At the r2SCAN+rVV10 level, MnCu3Ge2 (No. 164) shows a V/N of 13.4 A^3/atom.

At the r2SCAN+D3 level, FeOCl-type zirconium nitride bromide shows a V/N of 21.5 A^3/atom. When it is measured, the volume is 21.37 Å³/atom (diffraction).

According to G₀W₀@r2SCAN, aluminum phosphate (AlPO4) (No. 218) has a calculated direct–fundamental quasiparticle gap difference (G₀W₀, electron–hole interaction neglected) of 0.00 eV.

According to DFT (r2SCAN), Ce2Mn2Co15 (R-3m) has an E_form of -0.07 eV atom⁻¹.

According to DFT (r2SCAN), LaYP2 (No. 166) has a theoretical density of 4.74 g/cc and a density of states at the Fermi level of 0.05 per eV per atom.

At the DFT (PBE) level, IrIn2 (No. 70) shows a theoretical density of 11.38 g/cc, a decomposition energy ΔEd (compound minus competing phases) of -13 meV per atom, a cohesive energy (E_coh) of 4.14 eV atom⁻¹ and a density of states at the Fermi level of 0.54 per eV per atom.

At the vdW-DF-cx level, AgNbCl6 (R3) shows a V/N of 25.3 A^3/atom.

According to DFT (r2SCAN), PbSiN2 (Pna21) has an E_form of -0.54 eV atom⁻¹.

At the DFT (r2SCAN) level, Li4Ir3SnC (P3) shows an E_form of -0.19 eV atom⁻¹.

At the hybrid DFT (HSE06) level, Ag2HfTe3 (C2/m) shows a calculated minimum direct band gap of 1.15 eV.

At the hybrid DFT (HSE06) level, rubidium germanium chloride (RbGeCl3) (No. 11) shows a calculated E_gap of 4.62 eV. When it is measured, the optical gap is 3.9 eV (powder, UV-visible absorption edge).

At the DFT (r2SCAN) level, Mg2ScO2(BO3) (No. 8) shows a shear modulus of 87 GPa and a Young modulus of 221 GPa.

At the DFT (PBE) level, barium bromoiodide (BaIBr) (No. 62) shows a theoretical density of 4.95 g/cc, a decomposition energy ΔEd (compound minus competing phases) of -18 meV per atom and a cohesive energy (E_coh) of 3.59 eV atom⁻¹. Measurements on BaIBr (Pnma) find a density of 5.2 g/cm³ (single crystal, Eu-doped).

At the DFT (r2SCAN) level, Cs2Hg3Te2O10 (No. 12) shows an E_form of -0.99 eV atom⁻¹.

At the DFT (r2SCAN) level, Zr5Te3 (No. 193) shows a net magnetic moment μ of 0.00 μB per atom.

At the r2SCAN fit to orders, mean field level, CaVHO2 (No. 140) (transition: Néel) shows a T_N^MF (total-energy mapping) of 733 K.

At the r2SCAN+rVV10 level, MgV2O3 (No. 164) shows a V/N of 9.6 A^3/atom.

According to r2SCAN+U, CrF2 (Pbca) has a net magnetic moment μ of 1.33 μB per atom.

According to DFT (r2SCAN), NaMo3Te3 (No. 176) has a theoretical density of 6.55 g/cc, a decomposition energy ΔEd (compound minus competing phases) of -59 meV per atom and a cohesive energy (E_coh) of 4.04 eV atom⁻¹.

At the DFT (PBE) level, BiReO4 (No. 63) shows a V/N of 13.7 A^3/atom. In experiments on it, the volume is 13.20 Å³/atom (diffraction).

According to r2SCAN+U, LiNiVF7 (C2) (element: Li) has an energy above hull after full Li removal of 80 meV per atom.

According to DFT (r2SCAN), CsSbO3 (No. 148) has a net magnetic moment μ of 0.00 μB per atom.

According to r2SCAN+rVV10, Cs2TcMnAs2 (No. 49) has a theoretical density of 5.70 g/cc, a cohesive energy (E_coh) of 3.40 eV atom⁻¹ and a density of states at the Fermi level of 0.131 per eV per atom.

At the DFT (r2SCAN) level, NaCuO2 (Fd-3m) shows a maximum magnetic moment on an individual atom of 0.98 μB, a magnetisation μ0M of 0.59 T and an energetic preference for ferromagnetism over the lowest-lying alternative ordering of 37 meV per magnetic atom.

At the r2SCANh level, ordered Hf0.75Ti0.25O2 (No. 1) shows a V/N of 11.2 A^3/atom.

At the DFT (PBE) level, calcium hydroxide (Ca(OH)2) (No. 62) shows a theoretical density of 2.22 g/cc and a cohesive energy (E_coh) of 4.40 eV atom⁻¹. When Ca(OH)2 (P-3m1) is measured, the cohesive energy is 2097.9 kJ/mol (298.15 K, enthalpy of atomisation at 298 K). When Ca(OH)2 (portlandite, P-3m1) is measured, the density is 2.241 g/cm³ (calculated from X-ray cell).

According to hybrid DFT (HSE06), Cs5NaSe3 (No. 38) has a calculated E_gap of 2.80 eV.

At the DFT (r2SCAN) level, SrRh3Pb2 (P6/mmm) shows a theoretical density of 10.42 g/cc, a decomposition energy ΔEd (compound minus competing phases) of 34 meV per atom, a cohesive energy (E_coh) of 4.26 eV atom⁻¹ and a density of states at the Fermi level of 0.42 per eV per atom.

According to r2SCAN+D4, (CHNCl2)(Cl2) (No. 2) has an E_form of -0.17 eV atom⁻¹.

At the DFT (PBE) level, LaNi2 (No. 191) shows a theoretical density of 7.30 g/cc, a decomposition energy ΔEd (compound minus competing phases) of 19 meV per atom, a cohesive energy (E_coh) of 4.90 eV atom⁻¹ and a density of states at the Fermi level of 1.35 per eV per atom.

At the r2SCAN+U level, Na3NiFe5F18 (No. 150) shows an E_form of -2.67 eV atom⁻¹.

According to PBEsol+DMFT at 600 K with a fixed double counting, Mn3Co3B2 (Amm2) (double counting: fixed, kelvin: 600) has a percentage of magnetic-ion-derived states at the poorer edge of the DMFT gap Eg, reported as 0 if Eg is zero or set by a wide band of 0.0 %.